Computed values

compound; space group; system; lab value; theory; remark; result
2H-SnS2; P-3m1; +4.5% shear strain between [11-20] and [1-100]; unstrained SnS2 (CdI2 type (C6), P-3m1): smallest direct gap 2.88 eV (direct transition, optical absorption); PBE0; -; theoretical smallest direct gap 3.379 eV
YSc2InN4; P4mm; +2.25% biaxial strain in the (001) plane, other dimensions held; -; GW (G₀W₀@r2SCAN); -; theoretical smallest direct gap 1.463 eV
tetragonal W2SO5; P4mm, tetragonal; (110) in-plane biaxial strain of +1.5%, no out-of-plane cell relaxation; -; DFT-HSE06; -; "theoretical smallest direct gap 1.841 eV; energy relative to the unstrained cell 4.657 meV/atom; mean in-plane stress, positive in tension 2.524 GPa"
monoclinic scandium(III) sulfide; C2/c, monoclinic; -; Sc2S3 (Fddd): band gap 2.53 eV (powder, diffuse reflection spectroscopy); DFT-HSE06; -; theoretical smallest direct gap 2.096 eV
n = 2 Ruddlesden–Popper Sr3Ti2O7; -; +1.5% shear deformation between [100] and [001]; -; RS-DDH; -; theoretical smallest direct gap 4.077 eV
monoclinic tungsten trioxide; P21/c, monoclinic; -; WO3 (monoclinic, P21/c): band gap 2.8 eV; M06-SX; -; theoretical smallest direct gap 3.731 eV
rhombohedral barium titanate; R3m, rhombohedral; -; BaTiO3 (tetragonal, P4mm): smallest direct gap 3.13 eV (single crystal, 298 K, from k^2 extrapolation, optical absorption edge); DFT-HSE06; -; theoretical smallest direct gap 4.132 eV
tetragonal Cu2Bi2O2SSe; P4mm, tetragonal; [001] axis strained uniaxially by +1.2%; unstrained BiCuOS0.5Se0.5 (alloy, P4/nmm): band gap 0.89 eV (infrared diffuse reflectance); HSE06+D3(BJ); -; "theoretical smallest direct gap 1.700 eV; energy relative to the unstrained cell 0.563 meV/atom; uniaxial stress, positive in tension 0.978 GPa"
tetragonal K6S2Se; I4/mmm, tetragonal; -; -; DD-RSH-CAM; -; theoretical smallest direct gap 4.522 eV
zinc-blende MgSe; F-43m; +2.4% biaxial strain in the (111) plane; unstrained MgSe (zinc blende, F-43m): band gap 4.05 eV (300 K); DFT (LDA); -; theoretical smallest direct gap 2.229 eV
rhombohedral cesium hexafluorobromate; R-3m, rhombohedral; -; -; revTPSS; -; theoretical smallest direct gap 3.968 eV
MgTa2O6; C2/m; -; MgTa2O6 (P42/mnm): optical gap 4.28 eV (at an unstated temperature, from the absorption edge in transmission, on a single crystal); mBJ; -; theoretical smallest direct gap 5.715 eV
tetragonal CuIn3As2Se2; P-4m2, tetragonal; -; -; N12-SX; -; theoretical smallest direct gap 0.438 eV
BeCdGeTe4; I-4; -; -; DFT-r2SCAN; -; theoretical smallest direct gap 1.130 eV
orthorhombic ordered Ga0.5Al0.5N; Pmmn, orthorhombic; (100) plane strained biaxially by -3%; -; GW (G₀W₀@HSE06); -; theoretical smallest direct gap 4.180 eV
rhombohedral Cs2SN2; R-3m, rhombohedral; -; -; DFT-HSE06; -; theoretical smallest direct gap 2.309 eV
tetragonal ordered GaP0.2As0.8; I-4, tetragonal; -; GaP0.2As0.8 (alloy, F-43m): band gap 1.62 eV (300 K); PBE0; -; theoretical smallest direct gap 2.224 eV
orthorhombic ordered CsMg0.5Cd0.5As0.75P0.25; Fmm2, orthorhombic; -; -; DFT (LDA); -; theoretical smallest direct gap 0.740 eV
rhombohedral ordered Na0.5Li0.5SnF3; R3, rhombohedral; -; -; HISS+SOC; doubtful; "theoretical smallest direct gap 5.517 eV; hole mass (harmonic mean over directions) 2.503 m_e; shear modulus (Hill average) 5.91 GPa; Young's modulus (Hill average) 16.08 GPa; elastic constant C11 39.91 GPa; elastic constant C12 24.11 GPa"
tetragonal RbAgC2; P4/mmm, tetragonal; using the KAgC2 cell parameters; -; DD-r2SCANH; -; theoretical smallest direct gap 4.694 eV
GaGeTe; C2/m; -; -; DFT-HSE06; -; theoretical smallest direct gap 0.908 eV
6H-silicon carbide; -; -; SiC (3C, F-43m): smallest direct gap 6.0 eV (298 K); rMGGAC; -; theoretical smallest direct gap 3.796 eV
chalcopyrite cadmium germanium arsenide; I-42d, tetragonal; [110] axis strained uniaxially by +1.5%; unstrained CdGeAs2 (I-42d): band gap 0.57 eV; DFT-HSE06; -; "theoretical smallest direct gap 0.392 eV; energy relative to the unstrained cell 1.612 meV/atom; uniaxial stress, positive in tension 1.368 GPa"
rhombohedral GeNH6F; R3m, rhombohedral; -; -; PBEsol+D3; -; theoretical smallest direct gap 4.694 eV
CsKNa2Se2; P4mm; on the lattice of CsKNa2S2; -; PBEsol+D3(BJ); -; theoretical smallest direct gap 2.259 eV
gamma-Ca2SiO4; Pnma; -; -; DFT-PBEsol; -; theoretical smallest direct gap 4.394 eV
trigonal CsZnBiF6; P312, trigonal; -; -; DFT-HSE06; -; theoretical smallest direct gap 6.176 eV
tetragonal LaIrSiO; P4/nmm, tetragonal; -; -; DFT-HSE06; doubtful; theoretical smallest direct gap 0.884 eV
BN; F-43m; +0.75% shear strain between [110] and [001]; BN (hexagonal (layered), P63/mmc): smallest direct gap 6.42 eV (film, 300 K, photocurrent excitation spectroscopy); non-SCC DFTB (tight binding); -; theoretical smallest direct gap 8.797 eV
HfSn3S3Se5; P3m1; +1% uniaxial strain along [11-20]; -; DFT (LDA); -; theoretical smallest direct gap 0.745 eV
trigonal HfPt3S8; P-3m1, trigonal; -; -; r2SCAN+D3(BJ); -; theoretical smallest direct gap 1.243 eV
CsKRb2Li4Te4; I4mm; -0.75% biaxial strain in the (001) plane; -; DD-PBE0; -; theoretical smallest direct gap 3.716 eV